compound  space group  case  theory  volume per atom [A^3/atom]  expt.
TiNi2Si3  I4/mmm  -  PET-OMat-S (machine-learned potential)  13.5  -
CoGaAl2  Cmcm  -  PET-OMat-S (machine-learned potential)  14.4  -
CaF2  P63/mmc  at 12 GPa  PBEsol+D3  10.3  CaF2 (Fm-3m) at ambient pressure: volume 13.59 Å³/atom (298 K, diffraction)
SrMoS3  Pm-3m  at 3 GPa  r2SCAN+SOC  20.8  -
Ti2MoSn  P42/mmc  -  DFT-PBEsol  16.8  -
C10H8Br2F2Sb2Pt  P-1  -  r2SCAN+D3(BJ)  13.5  -
RuAl3  P63/mmc  -  PET-MAD-S 1.6 (machine-learned potential)  15.2  -
CsHgInCl6  P312  -  DFT-PBEsol  33.6  -
PtPdHgIn  Pmmm  at 16 GPa  DFT-PBEsol  15.8  -
Au2GaSn2  Cmc21  -  hybrid DFT (HSE06)  24.2  -
LaCuGe  P63/mmc  -  DFT-PBEsol  21.2  -
Nb4O5  P42/nmc  -0.8% biaxial strain in the (110) plane  PET-OMat-S (machine-learned potential)  12.2  unstrained Nb4O5 (P42/nmc): volume 11.83 Å³/atom (diffraction)
VNi2Pb  P21/m  -  DFT (r2SCAN)  14.9  -
IrPtAg2Al4  P4mm  ε_[100] = -1.5%, uniaxial  DFT (r2SCAN)  15.1  -
CoAl5  P4/mmm  -  DFT (r2SCAN)  14.4  -
SrScS2  R-3m  -  hybrid DFT (HSE06)  21.5  -